B19 TiAu martensite was studied in r²SCAN, where its volume equals 16.9 Å³/atom. As measured, TiAu (Pm-3m) has a volume of 17.23 Å³/atom (diffraction). Within PET-OMat-S (machine-learned potential), MgCdGe2As4 (I-4, No. 82) (at 1 GPa) (remark: without LO-TO splitting) is found to have a top optical phonon of 287 cm-1. ordered GaP0.5As0.5 (P3m1, No. 156) (-1% (0001) biaxial strain) was studied in HSE, where its calculated smallest direct gap equals 1.854 eV. Experimentally, GaP0.5As0.5 (alloy, F-43m) has a smallest direct gap of 2.04 eV (polycrystal, 1e+17 carriers per cm³, 300 K, electroreflectance). Within GGA-PBEsol, VNi5 (Cmmm, No. 65) is found to have a density of states within about 0.2 eV of the Fermi level of 1.097 states/eV per atom, a shear modulus (Hill average) of 106.6 GPa, a Young's modulus (Hill average) of 278.2 GPa, a Poisson's ratio (Hill average) of 0.305, a longitudinal speed of sound in a polycrystal of 6.508 km/s and a transverse speed of sound in a polycrystal of 3.446 km/s. SrPtAs (P63/mmc, No. 194) was studied in GGA-PBEsol, where its resistivity from phonons at 300 K (in the basal plane) equals 36.22 μΩ cm, its resistivity from phonons at 300 K (along c) equals 383.3 μΩ cm, its electron-phonon coupling constant λ equals 0.843 and its electrons' mean free path at 300 K equals 2.901 nm. Within MACE-MPA-0 (machine-learned potential), KSe8 (I4/mmm, No. 139) is found to have an energy of formation of -0.14 eV/atom. Within GGA-PBEsol, NaO2F2 (C2/m, No. 12) is found to have a density of 2.339 g/cm³, a mean distance to the nearest neighbour of 1.726 Å, a lattice constant a of 5.757 Å, a lattice constant b of 3.635 Å, a lattice constant c of 6.331 Å and a β of the conventional cell of 94.83 °. Within AM05, Cr2Ni3Pt3 (Fmmm, No. 69) (remark: doubtful: it includes the strain energy of another functional's geometry) is found to have an energy of formation of -0.12 eV/atom. B3As2Sb (Imm2) (-2.4% biaxial strain in the (010) plane) was studied in r²SCAN, where its lattice constant a equals 3.410 Å, its lattice constant b equals 10.57 Å, its lattice constant c equals 4.831 Å, its density equals 5.801 g/cm³, its mean distance to the nearest neighbour equals 2.081 Å and its shortest distance from B to its first shell of neighbours equals 2.060 Å. LiTl2AlF6 (Fm-3m, No. 225) was studied in r²SCAN, where its mean electron mass equals 0.46 m_e. SrZn3Al4 (P4/mmm) was studied in DFT-LDA, where its energy of formation equals -0.21 eV/atom. Within GGA-PBEsol, LuScGe2 (Amm2, No. 38) is found to have a Poisson's ratio (Hill average) of 0.238, a longitudinal speed of sound in a polycrystal of 4.760 km/s, a transverse speed of sound in a polycrystal of 2.792 km/s and an elastic Debye temperature of 342.3 K. ZrCu6Al (P4/mmm, No. 123) was studied in GGA-PBEsol (remark: without LO-TO splitting), where its top optical phonon equals 297 cm-1. Ga5Al3N7Sb (P3m1, No. 156) was studied in MACE-MPA-0 (machine-learned potential), where its volume equals 12.9 Å³/atom. CsHF (C2/m, No. 12) was studied in HSE, where its calculated smallest direct gap equals 7.405 eV. 3C-AlN (+3% (001) biaxial strain) was studied in r²SCAN, where its density equals 3.190 g/cm³, its mean distance to the nearest neighbour equals 1.908 Å, its shortest distance from Al to its first shell of neighbours equals 1.908 Å, its longest distance from Al to its first shell of neighbours equals 1.908 Å and its strain normal to the (001) plane equals -3.413 %. Experiment gives unstrained AlN (wurtzite, P63mc) a density of 3.26 g/cm³ (300 K). Within HSE, Au2Ga2GeO6 (C2/m, No. 12) (at 9 GPa) is found to have a lattice constant a of 5.009 Å, a lattice constant b of 8.710 Å, a lattice constant c of 6.221 Å, a density of 8.849 g/cm³, a mean distance to the nearest neighbour of 1.916 Å and a mean distance from the Au site to its 2 nearest neighbours of 2.028 Å. ordered WGe0.5Si1.5 (P4mm, No. 99) was studied in r2SCAN+SOC, where its volume equals 13.8 Å³/atom. Within r²SCAN, Ca2Mg4PdPt3 (Amm2) is found to have a density of states within about 0.4 eV of the Fermi level of 0.328 states/eV per atom, a highest zone-centre vibration of the computed cell of 341.9 cm⁻¹ and an energy of mixing from CaMg2Pt2 and CaMg2Pd2 in the I4/mmm structure of -0.946 meV/atom. InAl2SbAs2 (P3m1) was studied in SCAN, where its hole mass (harmonic mean over directions) equals 0.159 m_e. Na2MgCdAs2 (P-4m2, No. 115) was studied in PET-OMAD-S (machine-learned potential) (remark: without LO-TO splitting), where its top optical phonon equals 265 cm-1. Within HSE, TaPtAl (F-43m) is found to have a volume of 18.2 Å³/atom. Within r²SCAN, BaCF (C2/m) (+2.4% biaxial strain in the (001) plane, other dimensions held) is found to have an energy relative to the unstrained cell of 8.162 meV/atom and a mean in-plane stress, positive in tension of 2.389 GPa. Within GGA-PBEsol, PdCuIn4 (P4/mmm) is found to have a volume of 20.9 Å³/atom. Within MS2, NaAlSe2 (P-3m1, No. 164) is found to have a volume of 20.9 Å³/atom. In experiments on NaAlSe2 (C2/c), the volume is 24.88 Å³/atom (diffraction). ordered W0.5Mo0.5S2 (P-6m2, No. 187) (+4.5% equibiaxial strain in (0001), other strain components zero) was studied in HSE06+D3(BJ), where its calculated band gap equals 0.52 eV. In the lab, unstrained W0.5Mo0.5S2 (alloy, P63/mmc) shows a band gap of 1.4 eV (photoluminescence at ambient conditions). Within GGA-PBEsol, stannite Ag2CdSnS4 is found to have a volume of 23.8 Å³/atom. Within GGA-PBEsol, CsBaSrO6I (R3, No. 146) is found to have a static permittivity of 12.3. LiAgZnIn (F-43m, No. 216) (at the lattice parameters of PdAgZnIn) was studied in r²SCAN, where its mean distance to the nearest neighbour equals 2.783 Å and its mean distance from the Li site to its 8 nearest neighbours equals 2.783 Å. WRuRhPt (Pmmm, No. 47) was studied in GGA-PBEsol, where its energy of formation equals -0.21 eV/atom. RbIn4I5 (I4/m, No. 87) (+2.25% equibiaxial strain in (001), other strain components zero) was studied in PBE0+SOC, where its lowest optical phonon at the zone centre (negative if imaginary) equals 17.38 cm⁻¹. Within HSE, Ca2ZnPtN (P4/mmm, No. 123) is found to have an elastic constant C33 of 157.0 GPa, an elastic constant C44 of 45.81 GPa, a Poisson's ratio (Hill average) of 0.271, a longitudinal speed of sound in a polycrystal of 4.502 km/s, a transverse speed of sound in a polycrystal of 2.525 km/s and an elastic Debye temperature of 316.8 K.